First-principles data

Within DFT (PBEsol), the (010) surface of CoNiCu (Imm2) (7.0 Å film) is found to have a density of electronic states g(E) within roughly 0.2 eV on either side of the Fermi level of 1.226 states/eV per atom, a degree of spin polarisation around E$_{F}$ of -74.36 % and a largest local magnetic moment (spin contribution) of 1.822 μ_B.
Within rev-vdW-DF2, a (100)-oriented surface of ordered CdS$_{0.4}$Se$_{0.4}$Te$_{0.2}$ (Imm2, no. 44) (d$_{slab}$ = 6.4 Å) is found to have an ionization energy of 5.74 eV.
As measured, NiAs (P63/mmc) has a = 3.6, c = 5 Å (NiAs type) and a density of 7.8 g/cm³ (nickeline, printed as specific gravity). nickeline (NiAs) (P63/mmc) was studied in DFT (PBEsol), where its a-axis length equals 3.607 Å, its c equals 4.957 Å, its crystal density equals 7.947 g/cm3, its mean nearest-neighbor separation equals 2.423 Å and its minimum interatomic distance equals 2.423 Å.
A sheet of ordered In$_{0.75}$Ga$_{0.25}$Se$_{0.75}$S$_{0.25}$ (Pm, no. 6) (2-layer-thick film) was studied in PBE+D3, where its theoretical min. direct gap equals 1.231 eV.
A neutral tin interstitial in SnMgO$_{2}$ (Pm, no. 6) (simulation box of 24 atoms) was studied in r2SCAN+D3(BJ), where its max. displacement of host atoms equals 0.449 Å.
A (001)-oriented surface of B20-type rhodium germanide (d$_{slab}$ = 9.7 Å) was studied in DFT (PBE) (remark: doubtful: it includes the strain energy of another functional's geometry), where its surface energy equals 1.07 J/m².
ordered Cd$_{0.5}$Hg$_{0.5}$Te (Cm, no. 8) was studied in SevenNet-0+D3(BJ) (machine-learned potential), where its Hill shear modulus equals 8.03 GPa, its VRH Young's modulus equals 22.59 GPa, its Poisson's ratio (Voigt–Reuss–Hill average) equals 0.406, its polycrystalline longitudinal sound velocity equals 2.752 km/s, its transverse sound velocity v$_{t}$ of the polycrystalline aggregate equals 1.092 km/s and its Debye temperature from elastic wave velocities equals 112.6 K.
Within PBE+D3(BJ), a neutral Al-on-As antisite (next to 1 Al and 3 Ga) in GaAl2PAs2 (P3m1) (24-atom cell) is found to have a theoretical largest gap near E$_{F}$ of 0.243 eV and a theoretical highest occupied to lowest unoccupied eigenvalue gap of 0.000 eV.
The (010) surface of RhCuAl2 (C2/m) (5.7 Å film) was studied in DFT (PBEsol), where its mean nearest-neighbor separation equals 2.485 Å, its height difference between the highest and lowest nuclei in the film equals 4.292 Å and its minimum interatomic distance equals 2.422 Å.
Measurements on NiTiO3 (R-3) find a saturation moment per atom of 0.446 μB (in a saturating field, 1.5 K, pulsed-field magnetisation). Within AM05+U, ilmenite nickel titanium oxide is found to have a magnetic moment of 0.40 μB/atom.
A neutral sulfur-on-selenium antisite in a sheet of ordered SnSe$_{0.5}$S$_{1.5}$ (simulation box of 36 atoms) was studied in HSE06 hybrid DFT, where its ionization energy equals 7.11 eV.
InCo$_{4}$Fe$_{3}$ (Pmmm, no. 47) was studied in DFT (PBE) (remark: doubtful: it includes the strain energy of another functional's geometry), where its formation energy equals 0.05 eV atom⁻¹.
Within r2SCAN meta-GGA, a neutral N vacancy in zinc-blende GaN (F-43m) (32-atom cell) (remark: doubtful) is found to have a net spin magnetisation per cell of 0.333 μ_B and a largest local magnetic moment (spin contribution) of 0.009 μ_B.
Within DFT (PBE), W$_{7}$Na (P-4m2, no. 115) is found to have a volume per atom of 16.5 Å^3/atom.
In the lab, PtNiSi (P-62m) shows a band gap of 0 eV (metallic, no gap). Within r2SCAN meta-GGA, PtNiSi (I-4m2) is found to have a theoretical E$_{g}$ of 0.00 eV.
Experimentally, bulk PtBi2 (phase not stated) has a band gap of 0 eV (a metal, no gap). Within DFT (PBE), a (100)-oriented surface of PtBi$_{2}$ (platinum dibismuthide) (I4/mmm, no. 139) (d$_{slab}$ = 6.8 Å) is found to have a theoretical E$_{g}$ of 0.00 eV.
The (10-10) surface of wurtzite AlN (P63mc) (8.1 Å film) was studied in DFT-LDA (remark: doubtful: it includes the strain energy of another functional's geometry), where its surface energy equals 2.39 J/m².
The (001) surface of IrCoGeSi (P21) (14.1 Å film) was studied in optB86b-vdW, where its work function φ equals 4.89 eV.
Within r2SCAN meta-GGA, a (001)-oriented surface of tetragonal tungsten disilicide (d$_{slab}$ = 3.9 Å) is found to have a density of electronic states g(E) within roughly 0.2 eV on either side of the Fermi level of 1.027 states/eV per atom.
Within DFT (PBEsol), a (100)-oriented surface of ordered Ge$_{0.5}$Si$_{0.5}$O$_{2}$ (Cmmm, no. 65) (d$_{slab}$ = 6.1 Å) is found to have a mean nearest-neighbor separation of 1.746 Å, a height difference between the highest and lowest nuclei in the film of 5.812 Å and a minimum interatomic distance of 1.666 Å.
Within PBEsol+D3(BJ), the (10-10) surface of 2H-SiC (P63mc) (10.7 Å film, hydrogen-capped) is found to have an E$_{vac}$ − E$_{CBM}$ of 2.31 eV.
Within rev-vdW-DF2, an aluminum atom occupying a silicon lattice site in fluorite-type cobalt disilicide (substitution level 1/16) (remark: doubtful: it includes the strain energy of another functional's geometry) is found to have a ΔE$_{sub}$ of -0.08 eV.
Rh3CuPd2 (P-62m) was studied in DFT (PBE), where its formation energy equals 0.11 eV atom⁻¹.
Within HSE06 hybrid DFT, the (010) surface of TiRuO4 (Cmmm) (13.3 Å film) is found to have a magnetic moment of 0.33 μB/atom.